When Ta2Al4C5 (R-3m) is calculated with DFT (r2SCAN), the bulk modulus is 223 GPa.
We ran DFT (r2SCAN) on ZnMg3Se4 (P-43m) and found that its bulk modulus is 53 GPa.
When As8S3 (R-3m) is calculated with r²SCAN+rVV10, the bulk modulus is 36 GPa.
When fcc Rh is calculated with r²SCAN+rVV10, the bulk modulus is 295 GPa. Experiment gives it a bulk modulus of 264 GPa (fcc, ultrasound).
We ran r²SCAN+rVV10 on Al3Mn (P63/mmc) and found that its bulk modulus is 96 GPa.
When HgPm4S2 (P63/mmc) is calculated with r²SCAN+rVV10, the bulk modulus is 66 GPa.
When Bi2Pt3S2 (I213) is calculated with DFT (PBEsol), the bulk modulus is 82 GPa.
When Sn3(PO4)2 (P21/c) is calculated with DFT (r2SCAN), the bulk modulus is 16 GPa.
We ran DFT (r2SCAN) on Al2MnCr3 (P4/mmm) and found that its bulk modulus is 94 GPa.
We ran DFT (r2SCAN) on MgTl2SiTe4 (I-42m) and found that its bulk modulus is 24 GPa.
When Mo3Ni2O8 (P63mc) is calculated with r²SCAN+U, the bulk modulus is 193 GPa.
We ran DFT (r2SCAN) on Y3Te2 (Pnma) and found that its bulk modulus is 66 GPa.